| crystal | space group | case | functional | remark | result | measured |
|---|---|---|---|---|---|---|
| CaTaO3 | I4/mcm | - | DFT (PBE) | - | computed bandgap energy 0.00 eV | - |
| MoSi2-type CuHf₂ | I4/mmm | - | AM05 | - | electronic DOS in a window of about ±0.2 eV centered on the Fermi energy 0.488 states/eV per atom; ⟨v_F⟩ 4.250 10⁵ m/s | - |
| ordered Sr₀.₅Ca₀.₅HfO₃ | P4/mmm | under an applied pressure of 4 GPa | PET-MAD-S 1.6 (machine-learned potential) | - | volume per atom 13.5 Å³ per atom | - |
| BiGaN2 | R-3m | - | PET-MAD-S 1.6 (machine-learned potential) | - | ΔH_f 0.47 eV atom⁻¹ | - |
| ordered Zr₅Al₀.₅Ga₀.₅Sn₃ | P-31m | - | DFT (r2SCAN) | - | volume per atom 21.5 Å³ per atom | - |
| VMoS4 | P-6m2 | on the lattice of TaMoS4 | DFT (PBE) | - | computed bandgap energy 0.00 eV | - |
| Al3BN2As2 | Pmm2 | - | SevenNet-0 (machine-learned potential) | doubtful: it relaxed to a cell whose proportions differ from the given one's by over 8% | volume per atom 13.7 Å³ per atom | - |
| InTl₂LiF₆ | Fm-3m | uniaxial strain ∥ [001]: +2%, transverse dimensions constant | PBE0@PBE | - | computed bandgap energy 6.04 eV | - |
| CrBaSb₂ | I4/mmm | - | DFT (r2SCAN) | - | electronic DOS in a window of about ±0.2 eV centered on the Fermi energy 0.656 states/eV per atom; maximum spin magnetic moment on a single atom 3.655 Bohr magnetons | - |
| FeAl | Pm-3m | +2% biaxial strain in the (001) plane | MEAM (force field) | - | energy relative to the unstrained structure 3.406 meV per atom; mean in-plane normal stress in the tension-positive convention 2.247 GPa | - |
| Ge9Si | I-4m2 | - | PET-OMat-S (machine-learned potential) | - | ΔH_f 0.01 eV atom⁻¹ | - |
| tricalcium tungstate | P2₁/c | - | DFT (PBE) | doubtful | hole effective mass (harmonic mean over directions) 4.276 mₑ | - |
| ordered W₀.₅Mo₀.₅Te₂ | P-6m2 | - | DFT (r2SCAN) | doubtful | hole effective mass (harmonic mean over directions) 0.541 mₑ | - |
| ordered AuGaS₀.₅Se₁.₅ | P3m1 | - | r²SCAN+D4 | - | ΔH_f -0.17 eV atom⁻¹ | - |
| In₃La | Pm-3m | - | r²SCAN+D3(BJ) | - | volume per atom 26.6 Å³ per atom | - |
| RbTlH₂ | P4/mmm | - | DFT (r2SCAN) | - | C13 1.72 GPa; C33 65.06 GPa; C44 3.61 GPa; Hill-averaged Poisson ratio 0.296; polycrystalline longitudinal elastic wave velocity v_l 2.436 km s⁻¹; transverse sound velocity v_t of the polycrystalline aggregate 1.312 km s⁻¹ | - |
| MoW₂O₉ | Cmmm | (001) plane strained biaxially by -0.75% | DFT (r2SCAN) | doubtful | electron effective mass 0.26 mₑ | - |
| NdLaO₃ | P3m1 | - | DFT-LDA | - | volume per atom 14.9 Å³ per atom | - |
| bcc antimony | - | - | revPBE | doubtful: it includes the strain energy of another functional's geometry | E − E(Pm-3m) 179.7 meV per atom | - |
| ordered GeS₀.₅Se₀.₅ | P2₁/m | [100]–[010] shear strain: +4.5% | GLLB-SC | - | computed bandgap energy 1.55 eV | unstrained GeS0.5Se0.5 (alloy, Pnma): band gap = 1.28 eV (optical absorption) |
| germanium | - | - | PW91 | - | Vickers hardness predicted by an empirical model 6.579 GPa; polycrystalline longitudinal elastic wave velocity v_l 4.839 km s⁻¹; transverse sound velocity v_t of the polycrystalline aggregate 2.940 km s⁻¹; θ_D from the mean sound velocity 335.6 K | microindentation hardness = 800 kgf/mm² (single crystal), longitudinal speed of sound = 5.41 km/s, transverse speed of sound = 3.2 km/s (cubic), Debye temperature = 374 K |
| AlB2-type zirconium diboride | P6/mmm | (0001) plane strained biaxially by -1.2% | rSCAN | - | volume per atom 10.1 Å³ per atom | unstrained ZrB2 (P6/mmm): volume = 10.18 Å³/atom (diffraction) |
| CoRuSn4 | P4/mmm | - | DFT (PBEsol) | - | crystal density 8.764 g/cm^3; average nearest-neighbor distance 2.673 Å; lattice parameter a 4.393 Å; cell parameter along the c axis 6.232 Å; Ru-site bond length averaged over the 8 nearest neighbours 2.724 Å | - |
| bismuth tellurobromide | P6₃mc | - | PET-MAD-S 1.6+D3(BJ) (machine-learned potential) | without LO-TO splitting | highest-frequency Γ mode without LO–TO splitting 164 cm^-1 | BiTeBr (ambient-pressure layered phase, BiTeI type, P3m1): highest zone-centre phonon = 152 cm⁻¹ (single crystal, 300 K, Raman spectroscopy) |
| Ge₅C₇ | Cm | (010) plane strained biaxially by -0.75% | GFN1-xTB (tight binding) | - | computed bandgap energy 0.00 eV | - |
| Ti₂HfPb₃O₉ | Cmmm | - | MACE-MPA-0 (machine-learned potential) | - | lowest zone-center optical phonon frequency (negative if imaginary) -180.1 cm^-1 | - |
| NiRhCo₂P₂ | P-62m | under an applied pressure of 5 GPa | DFT (r2SCAN) | - | magnetic moment per atom 0.22 Bohr magnetons per atom | - |
| Heusler MnCo₂Sb | Fm-3m | - | DFT (PBEsol) | doubtful | electronic DOS in a window of about ±0.2 eV centered on the Fermi energy 0.409 states/eV per atom; spin polarisation of the electronic states near the Fermi level 15.28 % | - |
| TaMo2C3 | P-6m2 | - | SevenNet-l3i5 (machine-learned potential) | - | ΔH_f -0.18 eV atom⁻¹ | - |
| SnHfSr₂O₆ | P4/mmm | initial space group P4/mmm | DFT (PBEsol) | - | lattice parameter a 4.089 Å; cell parameter along the c axis 8.121 Å; crystal density 6.950 g/cm^3; average nearest-neighbor distance 2.202 Å; closest interatomic contact involving tin 2.022 Å | - |
| InLi3S2 | Cmme | - | DFT (PBEsol) | - | volume per atom 25.2 Å³ per atom | - |
| Si2GeO6 | C2 | +0.75% biaxial strain in the (001) plane | rigid-ion Morse (force field) | - | volume per atom 13.9 Å³ per atom | - |